Computed values

Measurements on ScAuSn (F-43m) at ambient pressure find a thermal conductivity of 11 W/(m K) (polycrystal, 295 K, less the electrons' part, flash diffusivity with Dulong-Petit heat capacity). We ran PET-OMat-S (machine-learned potential) on half-Heusler ScAuSn (space group F-43m) (at 1.5 GPa) and found that its average lattice thermal conductivity at 300 K is 8.846 W m⁻¹ K⁻¹ and its directionally averaged lattice thermal conductivity at 300 K without isotope scattering is 8.916 W m⁻¹ K⁻¹.
When Al4Sb3P (space group P-43m, no. 215) is calculated with PET-MAD-S 1.6+D3(BJ) (machine-learned potential), the average lattice thermal conductivity at 300 K is 32.95 W m⁻¹ K⁻¹ and the directionally averaged lattice thermal conductivity at 300 K without isotope scattering is 33.88 W m⁻¹ K⁻¹.
When InAl2PAs2 (space group I-4m2, no. 119) (biaxial ε∥ = +1.5%, (001) plane) is calculated with PET-OMat-S (machine-learned potential), the average lattice thermal conductivity at 300 K is 17.86 W m⁻¹ K⁻¹, the in-plane (⊥ c) lattice thermal conductivity at 300 K is 21.07 W m⁻¹ K⁻¹ and the directionally averaged lattice thermal conductivity at 300 K without isotope scattering is 17.89 W m⁻¹ K⁻¹.
When magnesium beryllium nitride (MgBe2N2) (space group P-3m1, no. 164) (-0.5% axial strain in the [0001] direction) is calculated with PET-MAD-S 1.6 (machine-learned potential), the average lattice thermal conductivity at 300 K is 38.77 W m⁻¹ K⁻¹, the in-plane (⊥ c) lattice thermal conductivity at 300 K is 43.90 W m⁻¹ K⁻¹, the κph ∥ c at 300 K is 28.52 W m⁻¹ K⁻¹ and the directionally averaged lattice thermal conductivity at 300 K without isotope scattering is 40.75 W m⁻¹ K⁻¹.
We ran PET-MAD-S 1.6 (machine-learned potential) on Cd2SSe (space group P-4m2, no. 115) and found that its average lattice thermal conductivity at 300 K is 9.339 W m⁻¹ K⁻¹, its in-plane (⊥ c) lattice thermal conductivity at 300 K is 9.291 W m⁻¹ K⁻¹, its κph ∥ c at 300 K is 9.437 W m⁻¹ K⁻¹ and its directionally averaged lattice thermal conductivity at 300 K without isotope scattering is 9.651 W m⁻¹ K⁻¹.
When lithium zinc phosphide (LiZnP) (space group F-43m, no. 216) is calculated with PET-MAD-S 1.6 (machine-learned potential), the average lattice thermal conductivity at 300 K is 9.489 W m⁻¹ K⁻¹ and the directionally averaged lattice thermal conductivity at 300 K without isotope scattering is 9.759 W m⁻¹ K⁻¹.
When Al2AsSb (space group P-4m2) (+2.4% uniaxial strain along [001]) is calculated with PET-OMat-S (machine-learned potential), the average lattice thermal conductivity at 300 K is 36.91 W m⁻¹ K⁻¹, the in-plane (⊥ c) lattice thermal conductivity at 300 K is 38.45 W m⁻¹ K⁻¹, the κph ∥ c at 300 K is 33.84 W m⁻¹ K⁻¹ and the directionally averaged lattice thermal conductivity at 300 K without isotope scattering is 37.58 W m⁻¹ K⁻¹.
Experimentally, AlP (F-43m) has a thermal conductivity of 92 W/(m K) (cubic). When zinc blende AlP (space group F-43m, no. 216) is calculated with DFT (PBEsol), the average lattice thermal conductivity at 300 K is 85.21 W m⁻¹ K⁻¹ and the directionally averaged lattice thermal conductivity at 300 K without isotope scattering is 85.21 W m⁻¹ K⁻¹.
We ran PET-OMAD-S (machine-learned potential) on otavite (CdCO3) (space group R-3c) (at 3 GPa) and found that its average lattice thermal conductivity at 300 K is 3.969 W m⁻¹ K⁻¹, its in-plane (⊥ c) lattice thermal conductivity at 300 K is 3.906 W m⁻¹ K⁻¹, its κph ∥ c at 300 K is 4.095 W m⁻¹ K⁻¹ and its directionally averaged lattice thermal conductivity at 300 K without isotope scattering is 3.999 W m⁻¹ K⁻¹.
When T2-MgAl2C2 (space group P-3m1) is calculated with PET-OMat-S (machine-learned potential), the average lattice thermal conductivity at 300 K is 17.81 W m⁻¹ K⁻¹, the in-plane (⊥ c) lattice thermal conductivity at 300 K is 19.48 W m⁻¹ K⁻¹, the κph ∥ c at 300 K is 14.48 W m⁻¹ K⁻¹ and the directionally averaged lattice thermal conductivity at 300 K without isotope scattering is 18.34 W m⁻¹ K⁻¹.
We ran PET-OMAD-S (machine-learned potential) on GaBPSb (space group P3m1) (remark: doubtful) and found that its average lattice thermal conductivity at 300 K is 54.51 W m⁻¹ K⁻¹, its in-plane (⊥ c) lattice thermal conductivity at 300 K is 61.19 W m⁻¹ K⁻¹, its κph ∥ c at 300 K is 41.13 W m⁻¹ K⁻¹ and its directionally averaged lattice thermal conductivity at 300 K without isotope scattering is 56.92 W m⁻¹ K⁻¹.
When Be2C (CaF2 type, Fm-3m) at ambient pressure is measured, the thermal conductivity is 21 W/(m K). We ran PET-OMAD-S (machine-learned potential) on beryllium carbide (Be2C) (space group Fm-3m, no. 225) (under 5 GPa) and found that its average lattice thermal conductivity at 300 K is 120.5 W m⁻¹ K⁻¹ and its directionally averaged lattice thermal conductivity at 300 K without isotope scattering is 122.3 W m⁻¹ K⁻¹.